Computed values

compound & symmetry & functional & remark & calculated E$_{gap}$ [eV] & expt. \\
\hline
Cd$_{3}$TeS$_{2}$ & No. 43 & DFT-HSE06 & - & 1.7 & - \\
MgZnS$_{2}$ & No. 33 & DFT-HSE06 & - & 4.1 & - \\
K$_{2}$Pb$_{2}$O$_{3}$ & No. 199 & DFT-HSE06 & - & 2.2 & - \\
Tl$_{2}$CdBr$_{2}$Cl$_{2}$ & No. 40 & DFT-HSE06 & - & 3.8 & - \\
HgZnSe2 & R3m & DFT-HSE06 & - & 0.8 & - \\
Hf$_{5}$TiN$_{6}$ & No. 12 & DFT-HSE06 & - & 0.0 & - \\
Ca$_{2}$Ti$_{3}$O$_{8}$ & No. 12 & GW (G₀W₀@r2SCAN) & - & 4.9 & - \\
SnSi$_{15}$S$_{32}$ & No. 82 & DD-RSH-CAM with spin-orbit coupling & - & 4.7 & - \\
Sm$_{3}$InC & No. 221 & DFT-r2SCAN & 4f levels left out & 0.0 & - \\
Sr$_{8}$V$_{6}$O$_{19}$ & No. 38 & DFT-HSE06 & - & 1.1 & - \\
NiSn(BO3)2 & R-3 & r2SCAN+U & - & 4.0 & - \\
K$_{4}$TeO$_{5}$ & No. 136 & DFT-HSE06 & - & 3.7 & - \\
Ge$_{4}$Sb$_{2}$Te$_{7}$ & No. 166 & DFT-HSE06 & - & 0.6 & - \\
AgMoO$_{2}$(AsO$_{4}$) & No. 19 & DD-r2SCANH with spin-orbit coupling & - & 4.1 & - \\
Na$_{2}$Mo$_{2}$O$_{5}$(SeO$_{3}$)$_{2}$ & No. 15 & DFT-HSE06 & - & 4.0 & - \\
Cs$_{2}$TeSe$_{4}$ & No. 12 & DFT-HSE06 & - & 1.7 & - \\
Mg$_{3}$CdTe$_{4}$ & No. 115 & DD-r2SCANH with spin-orbit coupling & - & 3.1 & Mg3CdTe4 (alloy, F-43m): band gap 2.8 eV (film) \\
Ge$_{2}$Te$_{3}$ & No. 148 & DFT-HSE06 & - & 1.8 & - \\
Ba$_{4}$SnS$_{5}$ & No. 79 & DFT-HSE06 & - & 2.5 & - \\
Cd$_{12}$Zn$_{4}$Se$_{15}$S & No. 160 & r2SCAN+rVV10 & - & 1.2 & - \\
Li$_{2}$Mg$_{3}$Si$_{2}$ & No. 166 & DFT-HSE06 & - & 0.0 & - \\
Sb2SiTe4 & R-3m & DFT-HSE06 & - & 0.4 & - \\
Sr$_{2}$IrO$_{5}$ & No. 62 & DFT-HSE06 & - & 1.9 & - \\
CaFe(CO3)2 & P-1 & r2SCAN+U & - & 3.3 & - \\
YAg$_{4}$Cd$_{8}$ & No. 139 & r2SCAN+rVV10 & - & 0.0 & - \\
KTaWO$_{6}$ & No. 46 & DD-r2SCANH with spin-orbit coupling & - & 5.6 & - \\
GaAlTe2Se & Cc & DFT-HSE06 & - & 2.1 & - \\
Y$_{3}$MnCo$_{8}$ & No. 166 & DFT-r2SCAN & - & 0.0 & - \\
Co$_{2}$N & No. 123 & DFT-r2SCAN & - & 0.0 & - \\
Ag2MgSiTe4 & I-4, no. 82 & G0W0 with spin-orbit coupling & - & 1.8 & - \\
γ-orthorhombic B & - & DFT-HSE06 & - & 2.2 & band gap 2.1 eV (γ (orthorhombic)) \\
Ba2PN3 & Cmce & DFT-HSE06 & - & 2.5 & - \\